Computed values

According to r2SCAN+D3(BJ), Al4TeSe2S [P3m1] has a bulk modulus of 30 GPa. According to GGA-PBE, Si2GeSb4 [P21/m] has a density of states N(E) averaged over approximately E_F ± 0.4 eV of 0.353 states/eV per atom. According to GGA-PBEsol, Ta₃W₃N₄ [#99] (-0.5% uniaxial strain along [110]) has a density of states N(E) averaged over approximately E_F ± 0.2 eV of 0.284 states/eV per atom, an E_strained − E_unstrained of 0.633 meV atom⁻¹ and a stress along the uniaxial loading direction (positive for tension) of -3.424 GPa. According to LDA, ordered AlP₀.₅As₀.₅ [#160] (at 8 GPa) has a m_h* (harmonic average over directions) of 0.298 m₀. At the HSE06@PBE level, KLuS₂ [#166] (+1.5% biaxial strain in the (10-10) plane) shows a calculated VBM–CBM gap of 3.35 eV. In experiments on KLuS2 (R-3m), the optical gap is 4.03 eV (at room temperature, by photoluminescence excitation, on Eu-doped single-crystalline platelets). At the LDA level, cubic CsSnBr3 [Pm-3m] (+0.5% biaxial strain in the (110) plane) (remark: doubtful: the gap is so narrow that the bands may be inverted) shows a m_h* (harmonic average over directions) of 0.029 m₀. According to GGA-PBEsol, CSi₃O₈ [#156] has an enthalpy of formation of -2.28 eV atom⁻¹. At the r²SCAN level, 33R-SiC [R3m] (+0.8% uniaxial strain along [0001]) shows an average volume per atom of 10.4 Å³/atom. Measurements on unstrained SiC (P3m1) find a volume of 10.34 Å³/atom (diffraction). According to GGA-PBE, MnFe₂CoNi₈ [#123] (-1.5% uniaxial strain along [001]) has an average volume per atom of 11.1 Å³/atom. At the LDA level, Ge5SiN8 [R-3m] (-2.4% uniaxial strain along [1-100]) shows an effective mass of electrons of 0.36 m₀. According to PET-OMat-S+D3(BJ) (machine-learned potential), ordered AlAs₀.₅Sb₀.₅ [#160] (-0.8% biaxial strain in the (0001) plane) (remark: without LO-TO splitting) has a highest-frequency Γ mode without LO–TO splitting of 366 cm⁻¹. At the vdW-DF-cx level, V₃ReS₆Se₂ [#156] (remark: doubtful: it includes the strain energy of another functional's geometry) shows an enthalpy of formation of -0.83 eV atom⁻¹. According to r²SCAN, Li₃V₃NiO₈ [#5] has a magnetization M of 0.40 μB per atom. According to r2SCAN+rVV10, Pb3CdS4 [R-3m] (+3% biaxial strain in the (0001) plane) has a calculated VBM–CBM gap of 0.89 eV. At the PBE+D3(BJ) level, ordered MoSe₁.₅Te₀.₅ [#164] (P-3m1 order with 6% unlike pairs) shows a density ρ of 7.439 g/cm³, an average nearest-neighbor distance ⟨d_NN⟩ of 2.560 Å, a lattice parameter a of 3.327 Å and a unit-cell parameter c of 25.91 Å. At the GGA-PBEsol level, Li₂MgSn [#194] shows an enthalpy of formation of -0.34 eV atom⁻¹. At the GGA-PBE level, RuNbN₂ [#123] (at 12 GPa) shows a calculated VBM–CBM gap of 0.00 eV. According to PET-OMAD-S (machine-learned potential), chalcopyrite CuAlS₂ has an average volume per atom of 18.0 Å³/atom. Experiment gives it a volume of 18.38 Å³/atom (diffraction). According to GGA-PBE, HfZr2TiSe8 [P-4m2] (remark: without LO-TO splitting) has a highest-frequency Γ mode without LO–TO splitting of 230 cm⁻¹. According to GGA-PBEsol, TiNbN₂ [#12] (-2% biaxial strain in the (001) plane) has a density of states N(E) averaged over approximately E_F ± 0.4 eV of 0.420 states/eV per atom, an E_strained − E_unstrained of 14.12 meV atom⁻¹ and an average in-plane stress (σ_xx + σ_yy)/2 (tensile > 0) of -11.41 GPa. According to GGA-PBE, BaSrIn₂O₅ [#9] (+0.5% uniaxial strain along [100]) has a maximum first-shell In–neighbour separation r_max of 2.366 Å and a ⟨ε_⊥⟩ of -0.168 %. At the GGA-PBEsol level, TiMoAlC [P-3m1] (+1% biaxial strain in the (0001) plane) shows a lattice parameter a of 3.051 Å, a unit-cell parameter c of 13.36 Å, a density ρ of 5.639 g/cm³, an average nearest-neighbor distance ⟨d_NN⟩ of 2.268 Å, a smallest first-neighbour distance of titanium of 2.097 Å and a maximum first-shell Ti–neighbour separation r_max of 2.097 Å. According to GW (G0W0@PBE), ZnSiN₂ [#156] (-1% uniaxial strain along [0001]) has a calculated minimum direct band gap of 1.776 eV. According to GGA-PBE, Fe₂Co₃Pt₃ [#99] (on the lattice of Fe2Co3Ni3) has a density of states N(E) averaged over approximately E_F ± 0.2 eV of 0.865 states/eV per atom, a spin polarisation near the Fermi level of 0.64 % and a highest spin magnetic moment among all atomic sites of 2.587 μ_B. At the PET-OMat-S (machine-learned potential) level, MnNi₂TiO₆ [#146] shows an average volume per atom of 10.1 Å³/atom. According to PBE+D3(BJ), MgI₂ [#166] has a calculated VBM–CBM gap of 3.24 eV. According to LDA, PbRuSe₄ [#65] has a density of states N(E) averaged over approximately E_F ± 0.4 eV of 1.221 states/eV per atom and a highest spin magnetic moment among all atomic sites of 0.000 μ_B. According to GGA-PBE, LaLuN₂ [#123] has an average volume per atom of 16.2 Å³/atom. According to SCAN, Re₃Mn₃In₂C₂ [#115] (remark: not the ground state) has a magnetization M of 0.94 μB per atom. At the GGA-PBEsol level, SrYCoO₄ [#63] (Amm2 order with 78% unlike pairs) (remark: doubtful) shows a spin polarisation near the Fermi level of -52.38 % and a highest spin magnetic moment among all atomic sites of 0.761 μ_B. According to GW (G0W0@PBE), cinnabar (HgS) [#154] has a calculated VBM–CBM gap of 1.72 eV. Measurements on it find a band gap of 2.1 eV (cinnabar (alpha), direct). According to GGA-PBEsol, CdZrO3 [R3c] (+0.5% biaxial strain in the (10-10) plane) has a m_h* (harmonic average over directions) of 2.242 m₀, an E_strained − E_unstrained of 0.406 meV atom⁻¹ and an average in-plane stress (σ_xx + σ_yy)/2 (tensile > 0) of 1.201 GPa.